| Crystal | Space group | System | experiment | Functional | Remark | Result |
|---|---|---|---|---|---|---|
| SnGeSi2O8 | C2, No. 5 | - | - | MACE-MPA-0 (machine-learned potential) | without LO-TO splitting | highest zone-center phonon 1042 cm-1 |
| SrPbTi2O6 | Fm-3m | +1.5% uniaxial strain along [111] | - | DFT-HSE06 | - | calculated smallest direct gap 3.197 eV |
| WSi2 | P6/mmm, No. 191 | - | - | DFT-PBE | doubtful | mean Fermi velocity 7.414 10⁵ m/s |
| Sn9Si3O16 | C222 | +3% biaxial strain in the (001) plane | - | DFT-PBEsol | - | volume 15 Å³/atom |
| SnGeSSe | R3m, No. 160 | - | - | DFT-r2SCAN | doubtful: it relaxed to a cell whose proportions differ from the given one's by over 8% | lowest optical phonon at the zone centre (negative if imaginary) 57.64 cm⁻¹ |
| Hf2BiKO6 | Amm2, No. 38 | - | - | SevenNet-0 (machine-learned potential) | without LO-TO splitting | highest zone-center phonon 731 cm-1 |
| Ag3IBr2 | P-3m1, No. 164 | - | - | MACE-MPA-0 (machine-learned potential) | - | bulk modulus 39 GPa |
| SnHf2S3Se3 | - | ultrathin sheet, biaxially strained in plane by +3% | - | DFT-PBEsol | - | hole mass (harmonic mean over directions) 0.254 m_e |
| PdCoSbAs | Pmm2, No. 25 | (001) biaxial strain, ε = +2.4% | - | DFT-r2SCAN | - | volume 17 Å³/atom |
| Bi3SbSe6 | - | ultrathin sheet, +2% in-plane uniaxial strain perpendicular to the shortest lattice vector, other dimensions fixed | - | PBE0@PBE | - | calculated band gap 1.7 eV |
| PdCu2H2 | I4/mmm, No. 139 | - | - | SevenNet-0 (machine-learned potential) | - | volume 9 Å³/atom |
| BiMgCsH6 | P3m1, No. 156 | - | - | DFT-r2SCAN | - | formation energy 0.1 eV/atom |
| Ir6LaLuB4 | P6/mmm, No. 191 | under uniaxial strain of +3% in the [0001] direction | - | DFT-PBE | - | lattice constant a 5.429 Å; lattice constant c 6.566 Å; density 14.96 g/cm³; mean distance to the nearest neighbour 2.398 Å; shortest distance from B to its first shell of neighbours 2.239 Å; longest distance from B to its first shell of neighbours 2.300 Å |
| ZnK6Te4 | P63mc, No. 186 | (0001) biaxial strain, ε = -1% | - | DFT-PBE | - | electron effective mass 0.27 m_e |
| SnMg2SiO6 | R3, No. 146 | under uniaxial strain of +1.2% in the [0001] direction | - | PBE+D3(BJ) | - | calculated band gap 3.6 eV |
| ordered ZnSe0.75Te0.25 | Cm, No. 8 | - | - | DFT-PBE | - | electron effective mass 0.10 m_e |
| Nb2MgBa3O9 | P-3m1, No. 164 | - | - | optB86b-vdW | - | calculated smallest direct gap 3.048 eV |
| HfMnSi | P63/mmc, No. 194 | - | - | WC | doubtful | formation energy -0.5 eV/atom |
| Ga3Au | Amm2, No. 38 | +3% [010]/[100] shear strain | - | DFT-r2SCAN | - | density of states within about 0.2 eV of the Fermi level 0.335 states/eV per atom; mean Fermi velocity 10.89 10⁵ m/s |
| WS3 | Pm-3m, No. 221 | (111) biaxial strain, ε = +1.2% | - | optB88-vdW | - | volume 26 Å³/atom |
| MnP-type NiSi | Pnma | - | a = 5.15, b = 3.35, c = 5.6 Å (powder, X-ray diffraction, on the paper's own axes), density = 5.99 g/cm³ | DFT-PBE | - | lattice constant a 5.143 Å; lattice constant b 3.392 Å; lattice constant c 5.601 Å; density 5.899 g/cm³; mean distance to the nearest neighbour 2.287 Å; shortest distance from Ni to its first shell of neighbours 2.287 Å |
| KLaRu2O6 | Amm2 | +3% biaxial strain in the (001) plane | - | MACE-MPA-0+D3(BJ) (machine-learned potential) | - | energy relative to the unstrained cell 17.87 meV/atom; mean in-plane stress, positive in tension 7.704 GPa |
| AlYO3 | R-3c, No. 167 | (0001) biaxial strain, ε = +1% | - | PW91 | - | energy relative to the unstrained cell 2.927 meV/atom; mean in-plane stress, positive in tension 4.619 GPa |
| NaAgCl2 | P4/mmm | - | - | DFT-PBE | - | bulk modulus 33 GPa |
| Ag3AuCl4 | P-43m | - | - | GFN1-xTB (tight binding) | - | elastic constant C44 7.47 GPa; Poisson's ratio (Hill average) 0.440; longitudinal speed of sound in a polycrystal 3.188 km/s; transverse speed of sound in a polycrystal 1.046 km/s; elastic Debye temperature 117.0 K |
| ordered Si0.5Ge2.5N4 | Pm, No. 6 | (010) biaxial strain, ε = -1% | - | DFT-PBEsol | - | electron effective mass 0.30 m_e |
| FeCoB | Pbcm | +0.75% uniaxial strain along [001] | - | DFT-PBE | - | magnetic moment 1.0 μB/atom |
| cubic K2TeCl6 | Fm-3m | - | volume = 28.96 Å³/atom (diffraction) | PET-OMat-S (machine-learned potential) | - | volume 31 Å³/atom |
| TiBa3O5 | I4/mcm, No. 140 | at 4 GPa | - | DFT-PBEsol | - | calculated band gap 2.7 eV |
| ordered Hf0.25Ti0.75Si | Pmmm, No. 47 | (010) biaxial strain, ε = -1% | - | DFT-PBEsol | - | density of states within about 0.2 eV of the Fermi level 0.533 states/eV per atom; mean in-plane stress, positive in tension -2.775 GPa |
| Ta2N | P-31m, No. 162 | under uniaxial strain of -1.2% in the [0001] direction | - | DFT-PBE | - | mean transverse strain 0.393 % |
| NbVO4 | Cmmm, No. 65 | under uniaxial strain of -1.2% in the [100] direction | - | SevenNet-0 (machine-learned potential) | - | energy relative to the unstrained cell 1.826 meV/atom; uniaxial stress, positive in tension -4.176 GPa |